nickel ditelluride (NiTe$_{2}$) [Pnnm]; r2SCAN+rVV10; calculated band gap 0.00 eV [experiment: NiTe2 (P-3m1): band gap = 0 eV (a metal, no gap)]
CoFe$_{2}$Hf$_{3}$Pt$_{6}$ [C2/m]; HISS; density of states within about 0.4 eV of the Fermi level 0.300 states/eV per atom; spin polarisation near the Fermi level 14.67 %; largest spin moment on one atom 3.283 μB
AlBaGe$_{2}$In [P3m1]; HISS; density of states within about 0.2 eV of the Fermi level 0.040 states/eV per atom
BSeCl [Amm2], +1% uniaxial strain along [010]; r2SCAN+D3(BJ); volume 24.6 Å³ per atom
MgSe$_{6}$Zn$_{5}$ [Pmm2]; RS-DDH; calculated band gap 2.68 eV
Hf$_{2}$S$_{2}$Se$_{4}$V [P3m1], cell parameters taken from Hf$_{2}$ZrS$_{2}$Se$_{4}$; r2SCAN+D3(BJ); calculated band gap 0.00 eV
Cs3K3Br2ClI3 [Cm]; DFT (PBEsol); formation energy -1.78 eV per atom
CuFeO$_{6}$Sr$_{2}$ [R$\bar{3}$]; DFT (PBEsol); net magnetic moment 0.34 μB per atom